Calculated properties

[DFT (PBEsol)] Mg2PCl (space group P-6m2), (11-20) surface, 13.4 Å film: surface energy per unit area = 0.32 J m⁻²
[PBE+D3] orthorhombic AgF2: atomic volume = 14.1 A^3/atom [measured: volume = 13.59 Å³/atom (diffraction)]
[DFT (PBEsol)] CoRu3 (space group C2/m, No. 12): electronic density of states near the Fermi level (within about 0.2 eV) = 1.054 states/eV per atom
[PBE0@PBE] (100) InI surface (space group Cmcm, No. 63), 4.7 Å slab: ionization potential (IP) = 6.14 eV
[DFT (PBEsol)] Co, film with its surfaces parallel to the (0001) planes, thickness t ≈ 10 Å: electronic density of states near the Fermi level (within about 0.2 eV) = 0.955 states/eV per atom, spin polarization around the Fermi energy = -66.14 %, max. atomic spin moment ms = 1.712 Bohr magnetons
[PET-OMat-S (machine-learned potential)] NbSnS4 (space group C2/m), sheet, 1 layer (remark: doubtful: it includes the strain energy of another functional's geometry): E_form = -0.63 eV per atom
[DFT (PBEsol)] (010) CuSr2O3 surface (space group Immm, No. 71), 5.9 Å slab: workfunction = 3.41 eV
[PBE+D3] (11-20) Al2PSb surface (space group R3m, No. 160), 16.6 Å slab (remark: doubtful: it includes the strain energy of another functional's geometry): surface energy per unit area = 0.69 J m⁻²
[DFT (PBE)] (010) HfSiO4 surface (space group Cmmm, No. 65), 9.8 Å slab: ionization potential (IP) = 6.95 eV
[TPSS] (110) NbP surface (space group I41md, No. 109), 4.7 Å slab (remark: doubtful: it includes the strain energy of another functional's geometry): surface energy per unit area = 2.09 J m⁻²
[r2SCAN meta-GGA] (100) Bi4AuSn4Cu surface (space group C2, No. 5), 13.2 Å slab: computed energy gap = 0.00 eV
[optB88-vdW] (010) AlBN2 surface (space group Cm, No. 8), 5.3 Å slab (remark: doubtful: it includes the strain energy of another functional's geometry): surface energy per unit area = 2.18 J m⁻²
[PBE0@PBE] Ta2O5 (space group Pmmn), (010) surface, 19.7 Å film: ionization potential (IP) = 7.23 eV
[DFT (PBE)] (110) CuAuPtRu surface (space group Pmm2, No. 25), 6.7 Å slab: workfunction = 5.20 eV
[DFT-LDA] GaIn3Se3S (space group P3m1, No. 156): computed energy gap = 0.21 eV
[DFT (PBE)] YSc4InN6 (space group C2), S substituting for N (site 2 of 3), 1 in 18: lattice parameter a = 5.712 Å, cell length b = 9.874 Å, lattice constant c = 5.720 Å, average distance from the dopant site to its 6 nearest neighbors = 2.508 Å, relative change in volume per atom = 2.896 %
[DFT-LDA] NbSi2, film with its surfaces parallel to the (0001) planes, thickness of about 9 Å, with substitution of the outermost Nb by Ta: electronic density of states near the Fermi level (within about 0.2 eV) = 0.775 states/eV per atom
[DFT (PBEsol)] (001) W2VSi6 surface (space group Immm, No. 71), 19.0 Å slab: electronic density of states near the Fermi level (within about 0.2 eV) = 0.446 states/eV per atom
[r2SCAN meta-GGA] NbYO4 (space group P2/c, No. 13), molybdenum atom occupying a niobium lattice site, substituted fraction x = 1/4: lattice parameter a = 5.103 Å, cell length b = 5.431 Å, lattice constant c = 5.308 Å, average distance from the dopant site to its 4 nearest neighbors = 1.893 Å, relative change in volume per atom = -0.204 %
[DFT (PBE)] ZnWO4 (space group P2/c), (001) surface, 7.5 Å film: surface energy per unit area = 0.93 J m⁻²
[PW91] SnSb (space group P4/mmm) (remark: doubtful): Fermi-surface average of vF = 11.29 10⁵ m/s
[DFT (PBE)] CdMg4S5 (space group Cm, No. 8), neutral lithium at an interstitial site, supercell of 30 atoms (remark: doubtful: the moment doesn't fit the electron count, so bands are partly filled on this k-mesh): total magnetization of the cell = 0.556 Bohr magnetons, max. atomic spin moment ms = 0.030 Bohr magnetons
[HSE06@PBE] GaAl3N4 (space group P-43m, No. 215): computed energy gap = 4.61 eV [measured: Al0.75Ga0.25N (alloy, wurtzite, P63mc): band gap = 5.25 eV (film, 300 K, deep-UV photoluminescence)]
[r2SCAN+rVV10] MoSeTe (space group Cm, No. 8), neutral molybdenum vacancy (next to 1 Se and 5 Te), supercell of 24 atoms: computed occupied-unoccupied gap = 0.000 eV